TiSi2O6 [Pbcn] by DFT-HSE06 -> computed E_g (direct) 5.18 eV
Ca5Pd2Ge [I4/mcm] by DFT-r2SCAN (remark: the magnetic order is undecided) -> total magnetic moment per atom 0.07 μB per atom
KVO3 [Pbcm] by r2SCAN+U+rVV10 -> E_form -2.41 eV/atom; vs experimental value: formation enthalpy = -2.425 eV/atom (orthorhombic)
Zr2VW2ReO16 [Pm] by G0W0 with spin-orbit coupling -> computed E_g 4.08 eV
LaAsS [P2_1/m] by DFT-HSE06 -> computed E_g 0.40 eV
tetragonal Mo5Si3 (001) [I4/mcm] by DFT-r2SCAN -> surface energy γ 2.42 J/m²
Lu3CuGeS7 [P63], (11-22) surface by DFT-r2SCAN (remark: may be polar) -> surface energy γ 0.72 J/m²
Hf3GeSi5 [F222] by DFT-r2SCAN -> shear modulus G 108 GPa, elastic modulus 256 GPa
Sr3Mn2O8 [R-3m] by DFT-HSE06 -> computed E_g 3.64 eV
chalcopyrite MgGeAs2 by DFT-r2SCAN -> computed E_g 1.22 eV
Ta2CSe (0001) [P-3m1] by DFT-r2SCAN -> workfunction 5.15 eV
SiC [Pbca] by DFT-r2SCAN -> atomic volume 10.8 Å³ per atom; vs experimental value: SiC (R3m): volume = 10.33 Å³/atom (diffraction)
TiSn5O12 [P2/c] by r2SCAN+rVV10 -> shear modulus G 92 GPa, elastic modulus 240 GPa
MnTaW6Se16 [Amm2] by DFT-r2SCAN -> E_form -0.62 eV/atom
Li4Ba6Sr6Ag2Sc6Hf3O24Te6 [F222] by DFT-r2SCAN -> atomic volume 17.3 Å³ per atom
antifluorite Li2Te [Fm-3m] by r2SCAN+rVV10 -> density 3.45 g cm⁻³, energy relative to the most stable decomposition products -243 meV per atom, cohesive energy per atom 3.09 eV/atom; vs experimental value: density = 3.39 g/cm³ (fluorite, X-ray), cohesive energy = 2.97 eV per atom (heats of formation)